{"formula": "Pt3Zn3Sn2", "sg": "Pm", "case": "+0.8% uniaxial strain along [010]", "xc": "GGA-PBE", "longest Sn bond length in the first coordination shell [Å]": 3.062, "mean ε_trans [%]": -0.370}
{"formula": "tetragonal Ge2HfO8Zr", "sg": "I-4", "case": "(001) plane strained biaxially by +1.6%", "xc": "GGA-PBE", "ε⊥ (normal to the (001) plane) [%]": -1.344}
{"formula": "CoGa2O4", "sg": "Fd-3m", "xc": "GGA-PBE", "harmonic mean of the directional hole effective masses [m_e]": 3.303, "maximum local spin moment [μB]": 2.538}
{"formula": "Zr4NbN5", "sg": "R-3m", "xc": "SevenNet-l3i5 (machine-learned potential)", "lowest zone-centre optic mode frequency (negative when imaginary) [cm⁻¹]": 86.60}
{"formula": "fluorite titanium dioxide", "case": "at p = 6 GPa", "xc": "GGA-PBEsol", "volume [A^3/atom]": 9, "experiment": "TiO2 (P42/mnm) at ambient pressure: volume 10.39 Å³/atom (diffraction)"}
{"formula": "hexagonal STe2V2", "sg": "P-6m2", "xc": "r2SCAN+rVV10", "spin polarization near the Fermi level [%]": 63.50, "maximum local spin moment [μB]": 1.986}
{"formula": "TiNb2N3", "sg": "C2/m", "case": "Immm order", "xc": "r²SCAN", "volume [A^3/atom]": 10}
{"formula": "tetragonal Mo2O7Pb3", "sg": "I4/mmm", "xc": "r²SCAN", "theoretical density [g/cm3]": 9.300, "average distance from each atom to its closest neighbor [Å]": 2.135, "length of lattice vector a [Å]": 3.982, "lattice constant c [Å]": 20.84, "mean bond length between the Mo site and its 6 nearest neighbours [Å]": 1.996}
{"formula": "SnZr2CGe2", "sg": "P3m1", "xc": "rev-vdW-DF2", "theoretical density [g/cm3]": 5.843, "average distance from each atom to its closest neighbor [Å]": 2.443, "length of lattice vector a [Å]": 3.307, "lattice constant c [Å]": 13.75, "d_avg (Zr site to first-shell neighbours) [Å]": 2.537}
{"formula": "monoclinic CdMnTe2", "sg": "Cm", "case": "+0.75% strain applied along the [010] axis", "xc": "PW91", "magnetic moment per atom [μB/atom]": 0.0}
{"formula": "CoPtNi", "sg": "P3m1", "xc": "optB88-vdW", "magnetic moment per atom [μB/atom]": 0.9}
{"formula": "hexagonal MoN2Ti", "sg": "P-6m2", "xc": "LDA", "density of states within about 0.2 eV of the Fermi energy [states/eV per atom]": 0.572, "average vF [10⁵ m/s]": 2.772}